DFT results

When GaAlP2 (space group No. 160) is calculated with GFN1-xTB (tight binding), the shear modulus (Hill average) is 38.16 GPa, the Young's modulus (Hill average) is 96.64 GPa, the elastic constant C11 is 127.4 GPa, the elastic constant C12 is 44.36 GPa, the elastic constant C13 is 35.63 GPa and the elastic constant C33 is 133.8 GPa.
We ran MACE-MPA-0+D3(BJ) (machine-learned potential) on zinc-blende GaSb (space group F-43m) and found that its shear modulus (Hill average) is 25.53 GPa, its Young's modulus (Hill average) is 66.21 GPa, its elastic constant C11 is 73.14 GPa, its elastic constant C12 is 44.85 GPa, its elastic constant C44 is 37.89 GPa and its Poisson's ratio (Hill average) is 0.297. Experimentally, GaSb (F-43m) has a shear modulus of 34.2 GPa (isotropic average of measured elastic constants), a Young's modulus of 76 GPa (cubic, 298 K), a C11 of 87 GPa (single crystal), a C12 of 40.27 GPa, a C44 of 43.22 GPa (cubic) and a Poisson's ratio of 0.248 (isotropic average of measured elastic constants).
We ran PET-OMat-S (machine-learned potential) on GdFe2Ge2 (space group No. 139) and found that its shear modulus (Hill average) is 52.20 GPa, its Young's modulus (Hill average) is 134.4 GPa, its elastic constant C11 is 184.7 GPa, its elastic constant C12 is 57.41 GPa, its elastic constant C13 is 86.45 GPa and its elastic constant C33 is 123.9 GPa.
We ran PET-OMAD-S (machine-learned potential) on TiVC2 (space group No. 123) and found that its shear modulus (Hill average) is 171.1 GPa, its Young's modulus (Hill average) is 419.1 GPa, its elastic constant C11 is 478.8 GPa, its elastic constant C12 is 176.4 GPa, its elastic constant C13 is 102.3 GPa and its elastic constant C33 is 561.9 GPa.
We ran MACE-MPA-0 (machine-learned potential) on LaMnGa2 (space group No. 123) and found that its shear modulus (Hill average) is 23.96 GPa, its Young's modulus (Hill average) is 64.57 GPa, its elastic constant C11 is 76.37 GPa, its elastic constant C12 is 62.45 GPa, its elastic constant C13 is 60.19 GPa and its elastic constant C33 is 135.2 GPa.
We ran MACE-MPA-0 (machine-learned potential) on Pd (space group Fm-3m) and found that its shear modulus (Hill average) is 46.28 GPa, its Young's modulus (Hill average) is 125.1 GPa, its elastic constant C11 is 170.7 GPa, its elastic constant C12 is 125.5 GPa, its elastic constant C44 is 74.47 GPa and its Poisson's ratio (Hill average) is 0.352. As measured, Pd (Fm-3m) has a shear modulus of 44 GPa (fcc), a Young's modulus of 113 GPa (291 K), a C11 of 227.1 GPa (single crystal, 300 K), a C12 of 174.15 GPa (single crystal, 220 K), a C44 of 71.73 GPa (fcc, single crystal, 300 K, adiabatic) and a Poisson's ratio of 0.39 (fcc, 298 K, annealed).
We ran PBE on ZrPtSn (space group No. 216) and found that its shear modulus (Hill average) is 63.61 GPa, its Young's modulus (Hill average) is 164.8 GPa, its elastic constant C11 is 207.0 GPa, its elastic constant C12 is 98.24 GPa and its elastic constant C44 is 70.66 GPa.
When Sc2ZnSnO6 (space group No. 187) is calculated with MACE-MPA-0 (machine-learned potential), the shear modulus (Hill average) is 23.46 GPa, the Young's modulus (Hill average) is 66.79 GPa, the elastic constant C11 is 186.6 GPa, the elastic constant C12 is 173.4 GPa, the elastic constant C13 is 113.8 GPa and the elastic constant C33 is 164.7 GPa.
When Li2GeMoS6 (space group No. 148) is calculated with PET-MAD-S 1.6 (machine-learned potential), the shear modulus (Hill average) is 29.92 GPa, the Young's modulus (Hill average) is 76.50 GPa, the elastic constant C11 is 93.14 GPa, the elastic constant C12 is 26.01 GPa, the elastic constant C13 is 42.69 GPa and the elastic constant C33 is 118.1 GPa.
When Al2NP (space group Ima2) is calculated with PET-OMat-S (machine-learned potential), the shear modulus (Hill average) is 61.20 GPa, the Young's modulus (Hill average) is 155.1 GPa, the highest zone-centre vibration of the computed cell is 626.8 cm⁻¹, the energy relative to the R3m order is -27.95 meV/atom, the Poisson's ratio (Hill average) is 0.267 and the Vickers hardness (empirical estimate) is 9.241 GPa.
When 3C-Ag is calculated with EAM (force field), the shear modulus (Hill average) is 29.86 GPa, the Young's modulus (Hill average) is 81.77 GPa, the elastic constant C11 is 124.8 GPa, the elastic constant C12 is 93.82 GPa and the elastic constant C44 is 46.27 GPa. As measured, it has a shear modulus of 30 GPa (bulk), a Young's modulus of 75 GPa (293 K), a C11 of 130.5 GPa (A1, single crystal, 77 K, adiabatic), a C12 of 93.4 GPa (A1, single crystal, 298 K, adiabatic) and a C44 of 46.1 GPa (A1, single crystal, 298 K, adiabatic).
When Zn2SSe (space group No. 123) is calculated with SevenNet-l3i5 (machine-learned potential), the shear modulus (Hill average) is 32.24 GPa, the Young's modulus (Hill average) is 85.20 GPa, the elastic constant C11 is 127.4 GPa, the elastic constant C12 is 45.54 GPa, the elastic constant C13 is 64.46 GPa and the elastic constant C33 is 111.2 GPa.